First-principles data

SnO in P31c / r²SCAN+rVV10 / density: 6.32 g/cc / formation energy ΔEcp relative to the most competing phases: 142 meV atom⁻¹ / atomisation energy per atom: 4.48 eV per atom [experiment: SnO (tetragonal, P4/nmm): density 6.446 g/cm³, cohesive energy 4.3188 eV per atom (0 K)]
Ba2SrOs3Ir3B6 in Cmme / r2SCAN / net magnetic moment μ: 0.00 μB/atom
SrPbO2 in P21/m / DD-r²SCANH with spin-orbit coupling / minimum direct energy gap less the fundamental gap with the dielectric-dependent hybrid DD-r²SCANH: 0.25 eV
Gd3AsO3 in No. 12, temperature: 300 / r2SCAN / 4-phonon to total scattering rate ratio for heat-carrying modes (phonon BTE, r2SCAN, 300 K): 10.2 % / thermal-conductivity-weighted median phonon mean free path at 300 K from r2SCAN BTE calculations: 14.0 nm
Cd2TeS in P-4m2, (112) surface / r2SCAN / ionisation energy: 5.74 eV
K3Cu3P2 in No. 166 / r²SCAN+rVV10 / net magnetic moment μ: 0.00 μB/atom
Mg4Zr in No. 187 / r2SCAN / mean atomic volume: 22.4 Å^3/atom
HoScS3 in Pnma / r2SCAN / formation enthalpy: -2.29 eV per atom
LiMg4Cu4Ge4 in No. 111 / r²SCAN+rVV10 / formation enthalpy: -0.16 eV per atom
ordered Hf0.25Zr1.75O3S in No. 4 / r2SCAN / computed bandgap: 1.56 eV
CaPt6O8 in Pm-3 / SCAN / mean atomic volume: 12.2 Å^3/atom
spinel MnSc2S4 / r2SCAN / maximum local magnetic moment: 4.22 μB / spontaneous magnetization: 0.00 T / energy advantage of parallel spin alignment over the best alternative arrangement: -7 meV per magnetic atom [experiment: ordered moment 5.27 μB (cubic spinel, single crystal, for Mn, 1.38 K, single-crystal neutron diffraction refinement)]
Mn3Sb2S6 in No. 36 / r²SCAN+rVV10 / shear modulus: 21 GPa / Young's modulus: 53 GPa
Al3SbTe3 in No. 38 / r²SCAN+rVV10 / mean atomic volume: 32.0 Å^3/atom
ordered Cd0.25Zn0.75Te in No. 215 / r2SCAN / net magnetic moment μ: 0.00 μB/atom
MgNb3O5 in P-1 / r²SCAN+U / net magnetic moment μ: 0.00 μB/atom
ordered Cu2Cd0.5Zn0.5O4 in No. 216 / r2SCAN / formation enthalpy: -0.84 eV per atom
BaCa2Zn4ON4 in No. 166 / r2SCAN / B0: 121 GPa
ordered Hg0.25Cd0.5Zn0.25Sb in No. 7 / HSE06 / formation enthalpy: -0.07 eV per atom
CaAl2N2 in No. 194 / r²SCAN with the gap of HSE06, with independent particles / k_film(193 nm): 1.38 / film refractive index at 193 nm: 2.20
CeThPO2 in No. 156, temperature: 300 / Boltzmann equation in PET-OMat, on a structure that the potential relaxed and DFT didn't / relative weight of the Wigner coherence term in κ_lat at 300 K (BTE with an ML interatomic potential): 1.55 % / MLIP-BTE ratio of four-phonon to total scattering for heat-conducting modes at T = 300 K: 3.5 % / mean free path above which phonons carry half of the heat at 300 K (Boltzmann transport, machine-learned potential): 50.3 nm / lattice thermal conductivity κa at 300 K (Boltzmann transport, ML potential): 6.75 W/(m K) / κL along b at 300 K (BTE, MLIP): 6.75 W/(m K) / phonon thermal conductivity along the c axis at 300 K from the BTE with an ML potential: 5.95 W/(m K)
BaPTe3 in No. 14, temperature: 900, bands: hse06, carriers: holes, doping: 19 / AMSET without the carriers' screening of phonons (r²SCAN's bands fitted to HSE06's, with spin-orbit coupling) / μh (AMSET, 900 K): 1 cm² V⁻¹ s⁻¹ / AMSET hole mobility along the second-best axis at 900 K: 1 cm² V⁻¹ s⁻¹ / fraction of hole scattering due to polar phonons in the pure crystal at 900 K: 94 % / hole POP scattering rate at 900 K (undoped crystal): 553.8 per ps / hole mobility at p = 10¹⁹ cm⁻³ and 900 K (AMSET): 1 cm² V⁻¹ s⁻¹ / hole conductivity σp from AMSET (10¹⁹ holes/cm³, 900 K): 1 S/cm
chalcopyrite ZnSiSb2 / G0W0 with spin-orbit coupling / computed bandgap: 1.06 eV
β-divanadium nitride, (11-21) surface / r2SCAN / specific surface energy: 2.44 J/m^2